Crystal  Symmetry  Theory  Remark  Result  experiment
Tl2Ba2CaCu2O8  I4/mmm  revPBE+D3  -  cell parameter a 3.857 Å; c-axis lattice parameter 29.972 Å  a = 3.85 Å (Tl-2212, single crystal, self-flux grown, nominal oxygen content)
orthorhombic barium yttrium indium telluride Ba2YInTe5  Cmc21  revPBE  -  cell parameter a 4.615 Å; b 20.913 Å; c-axis lattice parameter 14.479 Å  a = 4.514, b = 20.087, c = 14.093 Å (153 K, diffraction, on the paper's own axes)
Heusler Pd2HfGa  -  RPBE  -  cell parameter a 6.482 Å  -
C15 Laves phase CeIr2  -  r²SCAN+D3  -  cell parameter a 7.550 Å  a = 7.571 Å (C15 Cu2Mg type)
monoclinic bismuth manganite  C2/c  PBE+D3  -  cell parameter a 9.562 Å; b 5.537 Å; c-axis lattice parameter 9.702 Å; beta 108.78 °  a = 9.569, b = 5.602, c = 9.879 Å (single crystal, 4.8 K, single-crystal X-ray diffraction, on the paper's own axes)
NaB3O5  P21/c  BLYP  -  cell parameter a 9.337 Å; b 11.182 Å; c-axis lattice parameter 12.300 Å; beta 91.62 °  -
monoclinic gallium tin selenide Ga4SnSe7  Pc  vdW-DF2  -  cell parameter a 7.948 Å; b 6.996 Å; c-axis lattice parameter 13.664 Å; beta 106.74 °  a = 7.577, b = 6.666, c = 13.023 Å (293 K, X-ray diffraction, on the paper's own axes)
SrTa2O6  Pnma  AM05  -  cell parameter a 11.058 Å; b 7.634 Å; c-axis lattice parameter 5.605 Å  a = 11.013, b = 7.632, c = 5.621 Å (diffraction, on the paper's own axes)
orthorhombic NaGe3P3  Pmc21  RPBE  -  cell parameter a 3.695 Å; b 8.657 Å; c-axis lattice parameter 10.781 Å  a = 3.628, b = 8.407, c = 10.332 Å (93 K, diffraction, on the paper's own axes)
NaCl-type thorium monocarbide  -  BEEF-vdW  -  cell parameter a 5.359 Å  a = 5.346 Å (fcc)
rhombohedral rubidium metaborate (RbBO2)  R-3c  r2SCAN  -  cell parameter a 13.179 Å; c-axis lattice parameter 7.727 Å  a = 13.157, c = 7.743 Å (293 K)
tetragonal KAg2PS4  I-42m  vdW-DF3-opt2  -  cell parameter a 6.617 Å; c-axis lattice parameter 8.096 Å  a = 6.647, c = 8.169 Å (diffraction)
NdB4  P4/mbm  PBEsol  -  cell parameter a 7.190 Å; c-axis lattice parameter 4.086 Å  a = 7.22, c = 4.103 Å (295 K, powder XRD)
trigonal europium cadmium phosphide EuCd2P2  P-3m1  vdW-DF3-opt2  -  cell parameter a 4.322 Å; c-axis lattice parameter 6.976 Å  a = 4.325, c = 7.177 Å (trigonal CaAl2Si2-type, 298 K, XRD)
chalcopyrite silver aluminum telluride  -  r2SCAN  -  cell parameter a 6.378 Å; c-axis lattice parameter 12.084 Å  a = 6.309, c = 11.85 Å (chalcopyrite, 298 K)
cubic Laves phase yttrium dialuminide  -  HSE06+D3  -  cell parameter a 7.732 Å  a = 7.86 Å (MgCu2 type (C15))
trigonal magnesium antimonide  -  BLYP  -  cell parameter a 4.646 Å; c-axis lattice parameter 7.430 Å  a = 4.582, c = 7.243 Å (La2O3 type, alpha form)
L12 PtCu3  -  rVV10  -  cell parameter a 3.756 Å  a = 3.717 Å (cubic)
cubic strontium fluoride  Fm-3m  vdW-DF3-opt2  -  cell parameter a 5.787 Å  a = 5.799 Å (fluorite)
L21 Pd2ZrAl  -  r²SCAN+D3  -  cell parameter a 6.389 Å  a = 6.39 Å (L2_1, polycrystal, powder XRD Rietveld)
rhombohedral Na3Sn2ClF6  R-3c  AM05  -  cell parameter a 5.818 Å; c-axis lattice parameter 44.154 Å  a = 5.741, c = 43.503 Å (296 K, X-ray diffraction)
RbAuCl4  C2/c  r²SCANh  -  cell parameter a 12.434 Å; b 5.886 Å; c-axis lattice parameter 9.977 Å; beta 101.34 °  b = 5.902 Å (crystal structure determination, on the paper's own axes)
B2 HfRh  -  revTPSS  -  cell parameter a 3.232 Å  a = 3.227 Å (CsCl type, X-ray diffraction)
LaPdBi  F-43m  PBE  -  cell parameter a 6.956 Å  a = 6.82 Å
trirutile cobalt antimonate  -  PBE+U  -  cell parameter a 4.738 Å; c-axis lattice parameter 9.442 Å  a = 4.65, c = 9.276 Å (trirutile)
RbSc(SeO3)2  P63mc  PBEsol  -  cell parameter a 5.621 Å; c-axis lattice parameter 12.168 Å  a = 5.593, c = 12.233 Å (298 K, diffraction)
orthorhombic Ba3Ho2P4S16  Pbcn  optB88-vdW  -  cell parameter a 19.137 Å; b 10.264 Å; c-axis lattice parameter 12.637 Å  a = 19.088, b = 10.248, c = 12.565 Å (293 K, diffraction, on the paper's own axes)
chalcopyrite lithium gallium telluride  -  PBEsol  -  cell parameter a 6.314 Å; c-axis lattice parameter 11.786 Å  a = 6.338, c = 11.701 Å (chalcopyrite, 300 K, powder XRD)
Rb2Cu2TiS4  P42/mcm  rVV10  -  cell parameter a 5.627 Å; c-axis lattice parameter 13.212 Å  a = 5.605, c = 13.154 Å (153 K, X-ray diffraction)
Mo  Im-3m  PBE+D3  -  cell parameter a 3.130 Å  a = 3.147 Å (body-centred cubic)
orthorhombic indium(I) iodide (InI)  Cmcm  BLYP  it relaxed far from the starting structure  cell parameter a 5.161 Å; b 22.793 Å; c-axis lattice parameter 5.162 Å  a = 4.763, b = 12.781, c = 4.909 Å (diffraction, on the paper's own axes)
CaTi2O4-type magnesium chromite  -  PBE  -  cell parameter a 2.832 Å; b 9.605 Å; c-axis lattice parameter 9.771 Å  a = 2.851, b = 9.489, c = 9.679 Å (powder, X-ray diffraction, on the paper's own axes)